AgBiSe$_{2}$ (P3m1)
functional: GGA-PBE
volume per atom: 32.5 Å³/atom
experimental value: AgBiSe2 (R-3m): volume = 24.77 Å³/atom (diffraction)